compound	space group	case	theory	remark	result	observed
AgC4CuN6	Amm2, #38	biaxial ε_∥ = +1%, (001) plane	HSE	-	computed smallest direct gap 3.837 eV	-
BeCdGe2P4	I-4, #82	-	HSE	-	computed smallest direct gap 2.043 eV	-
BiNa2S2ScSe2	P2/m, #10	-	GGA-PBEsol	-	computed smallest direct gap 1.748 eV	-
Cd6S7SeSn2	P3m1, #156	-	LDA	-	computed smallest direct gap 0.671 eV	-
Be2Cd3Se4Te	R3m, #160	ε_[0001] = +1%, uniaxial	HSE	-	computed smallest direct gap 0.811 eV; energy relative to the unstrained cell 0.754 meV/atom; uniaxial stress, positive in tension 0.963 GPa	-
CH4N2Se	Pmc2_1, #26	pressurized to 1 GPa	HSE06+D3	-	computed smallest direct gap 3.928 eV	-
monoclinic barium bismuthate	C2/m, #12	pressurized to 6 GPa	HSE	-	computed smallest direct gap 2.103 eV	-
BrCa2H3	P-3m1, #164	ε_[0001] = +0.8%, uniaxial	TASK	-	computed smallest direct gap 3.402 eV	-
BaTa2As2O11	R-3m	-	HSE	-	computed smallest direct gap 4.317 eV	-
indium monosulfide	Pnnm, #58	under +1.5% shear between [010] and [001]	DD-r²SCANH	-	computed smallest direct gap 2.717 eV	unstrained InS (orthorhombic, Pnnm): smallest direct gap 2.58 eV (single crystal, 10 K, optical absorption)
tungsten trisulphide	Pbcn, #60	pressurized to 1.5 GPa	TM	-	computed smallest direct gap 0.798 eV	-
NaYSSe	R3m	-	HSE	-	computed smallest direct gap 3.835 eV; median energy of the optical transitions 7.004 eV	-
Cs2La2Se3Te	P3m1, #156	biaxial ε_∥ = +2%, (11-20) plane	GW (G₀W₀@HSE06)	-	computed smallest direct gap 3.295 eV	-
PbH4	C2/c	at 1 GPa	HSE06+D3	-	computed smallest direct gap 5.173 eV	-
Al5As4P	Imm2, #44	-	HSE03	-	computed smallest direct gap 1.945 eV	-
S3Se3SnTi2	P3m1, #156	cell parameters taken from Hf2SnS3Se3	HSE12s	-	computed smallest direct gap 0.917 eV	-
C6H7NTe3	P2_1/m, #11	-	HISS	-	computed smallest direct gap 1.066 eV; hole mass (harmonic mean over directions) 0.740 m_e	-
velikite (Cu2HgS4Sn)	-	pressurized to 4 GPa	r²SCAN	doubtful: the gap is so narrow that the bands may be crossed or inverted	computed smallest direct gap 0.086 eV	Cu2HgS4Sn (I-42m) at ambient pressure: band gap 0.9 eV (powder, diffuse reflectance)
AgC5N6H3	P2_1/c, #14	ε_[001] = +2.4%, uniaxial	GGA-PBEsol	-	computed smallest direct gap 1.589 eV	-
Ca2Cl6Pb	P-31m, #162	biaxial ε_∥ = -1.5%, (0001) plane	HSE06+D3	-	computed smallest direct gap 5.147 eV; energy relative to the unstrained cell 2.452 meV/atom; mean in-plane stress, positive in tension -0.800 GPa	-
InS3SbSe	P1, #1	-	HSE	-	computed smallest direct gap 2.831 eV; shear modulus (Hill average) 7.79 GPa; Young's modulus (Hill average) 19.50 GPa; Poisson's ratio (Hill average) 0.251; longitudinal speed of sound in a polycrystal 2.507 km/s; transverse speed of sound in a polycrystal 1.445 km/s	-
Cu2ZnSnS4	I-42m	-	GGA-PBEsol	doubtful: the gap is so narrow that the bands may be crossed or inverted	computed smallest direct gap 0.022 eV	-
monoclinic carbon tetrabromide	C2/c, #15	pressurized to 6 GPa	r²SCAN+rVV10	-	computed smallest direct gap 2.575 eV	-
HLaO2	P2_1/m, #11	cell parameters taken from TbHO2	HSE	-	computed smallest direct gap 5.818 eV	-